Compound; Symmetry; Case; Theory; Remark; Calculated energy gap [eV]; observed
beta-HgS; F-43m; -1.2% uniaxial strain along [111]; hybrid DFT (HSE06); -; 0.40; HgS (F-43m): optical gap 0.54 eV (film, absorption edge from transmission and reflection)
2H-MoTe2; P63/mmc; -; LDA+SOC; -; 0.72; band gap 1.0 eV (2H)
tungsten mononitride; P63mc, no. 186; -; hybrid DFT (HSE06); -; 0.00; -
C4Br4S3; P-1, no. 2; +1.5% (010) biaxial strain; DSH; -; 4.09; -
La4SbS7; P-4m2; -; DFT (PBEsol); -; 0.00; -
Hf4C2TeSe; P-6m2, no. 187; -; r2SCAN+rVV10; -; 0.00; -
AlSnO3; P-31m; -; DD-r2SCANH; -; 4.51; -
CTGS (Ca3Ga3Si2TaO14); -; -; hybrid DFT (HSE06); -; 5.85; -
AgKC2; P42/mmc, no. 131; -; DFT (PBEsol); doubtful: two programs disagree under PBEsol; 2.04; -
HfS2I2; P-1, no. 2; in the unit cell of HfSe2I2; DFT-LDA; -; 1.31; -
Zr3TiS2Se6; C2/m; -; r2SCAN+D3(BJ); -; 0.35; -
B2AsBi; R3m; -2% uniaxial strain along [11-20]; hybrid DFT (HSE06); -; 0.56; -
Gd2BaSe3; P-3m1, no. 164; -; hybrid DFT (HSE06); not the ground state; 0.00; -
W2ZrSe4Te2; P3m1, no. 156; -; DFT (r2SCAN); -; 0.00; -
AlB2As3; P63mc, no. 186; in the unit cell of AlB2P3; sX-LDA; -; 0.00; -
AlAuTi; P63/mmc, no. 194; +0.75% (10-10) biaxial strain; hybrid DFT (HSE06); -; 0.00; -
CsAsCl6; F-43m, no. 216; -; DFT (r2SCAN); -; 1.34; -
C8H8N18O8; P-1, no. 2; -; PBE0; -; 3.71; -
Zn4Sr3Si2; C2/m, no. 12; at 6 gigapascals; DFT-LDA; -; 0.00; -
NaInO2; R-3m; -; AM05; -; 2.13; band gap 3.85 eV (powder, diffuse reflectance)
Sc4ZrCd5; P4/mmm; -; optB88-vdW; -; 0.00; -
InGa2Al3P6; P3m1; -; hybrid DFT (HSE06); -; 1.99; -
carbon disulfide; Cmce, no. 64; -2.4% biaxial strain in (001), no Poisson relaxation; CAM-B3LYP; -; 6.97; -
WNbCr2N4; P3m1, no. 156; +1.6% (0001) biaxial strain; hybrid DFT (HSE06); -; 0.00; -